DFT results

| Compound | Symmetry | System | experiment | Method | Result |
|---|---|---|---|---|---|
| Cl<sub>6</sub>CrCu<sub>2</sub> | R3, rhombohedral | - | - | rev-vdW-DF2 | cell parameter a 6.167 Å; c 17.24 Å; crystal density 3.437 g cm⁻³; mean nearest-neighbour distance 2.227 Å |
| Se<sub>6</sub>SnTi<sub>2</sub> | P-31m, trigonal | external pressure of 1 GPa | - | r2SCAN+D3(BJ) | cell parameter a 6.329 Å; c 5.920 Å; crystal density 5.565 g cm⁻³; mean nearest-neighbour distance 2.578 Å; shortest center-to-vertex distance in the Se coordination polyhedron 2.565 Å; d<sub>max</sub> from Se to its first coordination shell 2.687 Å |
| CoAgInBi | Pmn21 | -1.5% uniaxial strain along [100] | - | r²SCAN | cell parameter a 3.268 Å; b lattice parameter 7.164 Å; c 6.986 Å; crystal density 9.963 g cm⁻³; mean nearest-neighbour distance 2.662 Å; shortest center-to-vertex distance in the In coordination polyhedron 2.631 Å |
| Al<sub>5</sub>As<sub>4</sub>In<sub>2</sub>P<sub>3</sub> | R3m, rhombohedral | external pressure of 3 GPa | - | r²SCAN | cell parameter a 3.985 Å; c 68.58 Å; crystal density 4.000 g cm⁻³; mean nearest-neighbour distance 2.417 Å; shortest center-to-vertex distance in the Al coordination polyhedron 2.330 Å; d<sub>max</sub> from Al to its first coordination shell 2.437 Å |
| C10H10Cl2HgN6O2 | P-1 | - | a = 3.845, b = 6.417, c = 14.854 Å (single crystal, 298 K, single-crystal X-ray diffraction, on the paper's own axes) | HSE06+D3 | cell parameter a 3.869 Å; b lattice parameter 6.297 Å; c 14.83 Å; crystal density 2.447 g cm⁻³; mean nearest-neighbour distance 1.264 Å; shortest center-to-vertex distance in the N coordination polyhedron 1.008 Å |
| NbS<sub>3</sub>Se<sub>3</sub>Sn<sub>2</sub> | R3, rhombohedral | external pressure of 6 GPa | - | r2SCAN+rVV10 | cell parameter a 6.380 Å; c 16.47 Å; crystal density 5.690 g cm⁻³; mean nearest-neighbour distance 2.510 Å; shortest center-to-vertex distance in the Nb coordination polyhedron 2.361 Å; d<sub>max</sub> from Nb to its first coordination shell 2.361 Å |
| ordered LaAs<sub>0.8</sub>Sb<sub>0.2</sub> | I4/mmm, tetragonal | (001) plane strained biaxially by +1.5% | - | r²SCAN | cell parameter a 4.506 Å; c 31.19 Å; crystal density 5.853 g cm⁻³; mean nearest-neighbour distance 3.081 Å; shortest center-to-vertex distance in the La coordination polyhedron 3.039 Å; d<sub>max</sub> from La to its first coordination shell 3.236 Å |
| C<sub>5</sub>H<sub>6</sub>N<sub>2</sub>O<sub>4</sub> | P-1, triclinic | (010) plane strained biaxially by +1% | - | HSE06+D3 | cell parameter a 3.687 Å; b lattice parameter 9.763 Å; c 10.29 Å; crystal density 1.609 g cm⁻³; mean nearest-neighbour distance 1.105 Å; shortest center-to-vertex distance in the O coordination polyhedron 0.989 Å |
| Hf<sub>2</sub>S<sub>5</sub>Se<sub>3</sub>Ti<sub>2</sub> | Pm, monoclinic | - | - | HSE06+D3 | cell parameter a 6.152 Å; b lattice parameter 3.563 Å; c 12.14 Å; crystal density 5.306 g cm⁻³; mean nearest-neighbour distance 2.475 Å; lattice angle β of the conventional cell 90.80 deg |
| C<sub>4</sub>H<sub>5</sub>N<sub>3</sub>O<sub>2</sub> | P1, triclinic | -2% uniaxial strain parallel to [010] | C4H5N3O2 (P1): a = 3.898, b = 5.723, c = 6.267 Å (single crystal, 104.8 K, single-crystal X-ray diffraction, on the paper's own axes) | HSE06+D3 | cell parameter a 4.084 Å; b lattice parameter 5.574 Å; c 5.993 Å; crystal density 1.600 g cm⁻³; mean nearest-neighbour distance 1.169 Å; shortest center-to-vertex distance in the C coordination polyhedron 1.079 Å |
| C<sub>5</sub>Nb<sub>2</sub>Ta<sub>2</sub> | Cm, monoclinic | (001) plane strained biaxially by +1.2% | - | r²SCAN | cell parameter a 10.10 Å; b lattice parameter 4.434 Å; c 7.066 Å; crystal density 9.095 g cm⁻³; mean nearest-neighbour distance 2.154 Å; shortest center-to-vertex distance in the C coordination polyhedron 2.137 Å |
| C<sub>14</sub>N<sub>2</sub>H<sub>6</sub>SeS | P1, triclinic | external pressure of 1.5 GPa | - | r2SCAN+D3(BJ) | cell parameter a 3.660 Å; b lattice parameter 5.660 Å; c 12.12 Å; crystal density 2.098 g cm⁻³; mean nearest-neighbour distance 1.252 Å; shortest center-to-vertex distance in the Se coordination polyhedron 1.860 Å |
| Al<sub>2</sub>NP | R3m, rhombohedral | external pressure of 8 GPa | - | r²SCAN | cell parameter a 3.383 Å; c 17.10 Å; crystal density 2.908 g cm⁻³; mean nearest-neighbour distance 1.992 Å; shortest center-to-vertex distance in the P coordination polyhedron 2.210 Å; d<sub>max</sub> from P to its first coordination shell 2.292 Å |
| Br<sub>5</sub>ClCrCs<sub>2</sub> | I4mm, tetragonal | spin polarization neglected | - | PBEsol | cell parameter a 7.318 Å; c 10.53 Å; crystal density 4.435 g cm⁻³; mean nearest-neighbour distance 2.673 Å |
| chalcopyrite silver aluminum diselenide | I-42d, tetragonal | -0.5% uniaxial strain parallel to [001] | unstrained AgAlSe2 (I-42d): a = 5.974 Å (powder X-ray diffraction); unstrained AgAlSe2 (chalcopyrite, I-42d): density = 5.07 g/cm³ (X-ray) | HSE06 | cell parameter a 6.018 Å; c 10.92 Å; crystal density 4.919 g cm⁻³; mean nearest-neighbour distance 2.465 Å; shortest center-to-vertex distance in the Se coordination polyhedron 2.396 Å; d<sub>max</sub> from Se to its first coordination shell 2.674 Å |
| CdPbSnTe<sub>3</sub> | P3m1, trigonal | (0001) plane strained biaxially by +3.6% | - | r²SCAN | cell parameter a 4.647 Å; c 10.50 Å; crystal density 6.945 g cm⁻³; mean nearest-neighbour distance 3.173 Å; shortest center-to-vertex distance in the Pb coordination polyhedron 3.266 Å; d<sub>max</sub> from Pb to its first coordination shell 3.292 Å |
| CO<sub>2</sub> (carbon dioxide) | Pnma, orthorhombic | external pressure of 1.5 GPa | CO2 (solid, Pa-3) at ambient pressure: density = 1564 kg/m³ (194.25 K, solid at equilibrium with its vapour) | HSE06+D3 | cell parameter a 8.786 Å; b lattice parameter 5.039 Å; c 3.614 Å; crystal density 1.827 g cm⁻³; mean nearest-neighbour distance 1.161 Å; shortest center-to-vertex distance in the C coordination polyhedron 1.161 Å |
| BaAs3 | C2/m | +1% uniaxial strain along [001] | BaAs3 (C2/m): a = 10.162 Å (quoted crystal data, on the paper's own axes) | r²SCAN | cell parameter a 10.20 Å; b lattice parameter 7.823 Å; c 6.160 Å; crystal density 5.333 g cm⁻³; mean nearest-neighbour distance 2.661 Å; shortest center-to-vertex distance in the Ba coordination polyhedron 3.280 Å |
| 10H-ZnS | P63mc | - | a = 3.824, c = 31.2 Å (wurtzite 10H); ZnS (phase not stated): density = 4.088 g/cm³ (single crystal, 300 K) | r²SCAN | cell parameter a 3.809 Å; c 31.11 Å; crystal density 4.138 g cm⁻³; mean nearest-neighbour distance 2.333 Å; shortest center-to-vertex distance in the S coordination polyhedron 2.332 Å; d<sub>max</sub> from S to its first coordination shell 2.338 Å |
| C<sub>6</sub>Cl<sub>2</sub>N<sub>2</sub>S<sub>4</sub> | P2<sub>1</sub>/c, monoclinic | (001) plane strained biaxially by -1.2% | C6Cl2N2S4 (P21/c): a = 3.85, b = 7.958, c = 15.528 Å (293 K, X-ray diffraction, on the paper's own axes) | HSE06+D3 | cell parameter a 3.935 Å; b lattice parameter 8.030 Å; c 15.62 Å; crystal density 2.024 g cm⁻³; mean nearest-neighbour distance 1.480 Å; shortest center-to-vertex distance in the Cl coordination polyhedron 1.701 Å |
| AsMoP | Pca2<sub>1</sub>, orthorhombic | (001) plane strained biaxially by +2% | - | r²SCAN | cell parameter a 11.69 Å; b lattice parameter 6.610 Å; c 5.076 Å; crystal density 6.835 g cm⁻³; mean nearest-neighbour distance 2.358 Å; shortest center-to-vertex distance in the P coordination polyhedron 2.197 Å |
| ErZrBi | P4/nmm | - | - | PBEsol | cell parameter a 4.408 Å; c 8.150 Å; crystal density 9.803 g cm⁻³; mean nearest-neighbour distance 3.128 Å; shortest center-to-vertex distance in the Er coordination polyhedron 3.160 Å; d<sub>max</sub> from Er to its first coordination shell 3.500 Å |
| AgAlMo8Nb4Ti2 | No. 12 | +0.8% [100] uniaxial strain | - | r²SCAN | cell parameter a 15.06 Å; b lattice parameter 4.498 Å; c 7.796 Å; crystal density 8.746 g cm⁻³; mean nearest-neighbour distance 2.720 Å; shortest center-to-vertex distance in the Al coordination polyhedron 2.768 Å |
| La<sub>2</sub>N<sub>2</sub>Ni<sub>2</sub>SiSn | P4mm, tetragonal | - | - | r²SCAN | cell parameter a 3.847 Å; c 9.014 Å; crystal density 7.095 g cm⁻³; mean nearest-neighbour distance 2.164 Å |